Simulation summary

With HSE06, we obtain for TiMoVCrC2 (P4mm) a bulk modulus of 276 GPa. With PET-OMAD-S (machine-learned potential), we obtain for BeTe (Cmc21) a bulk modulus of 59 GPa. As measured, BeTe (zinc blende (B3), F-43m) has a bulk modulus of 66.8 GPa (powder, 300 K). Calculations on MgScCuAg3 (R3m) with PBEsol yield a bulk modulus of 100 GPa. Calculations on TaW3 (Cmcm) with PBEsol yield a bulk modulus of 294 GPa. With MACE-MPA-0 (machine-learned potential), we obtain for MgCd4S2Te3 (R3m) a bulk modulus of 39 GPa. With PET-OMAD-S (machine-learned potential), we obtain for WMo2Pt (P4/mmm) a bulk modulus of 306 GPa. With PBEsol, we obtain for Li2MgZn (Fm-3m) a bulk modulus of 32 GPa. With PBEsol, we obtain for In4As3Bi (Amm2) a bulk modulus of 49 GPa.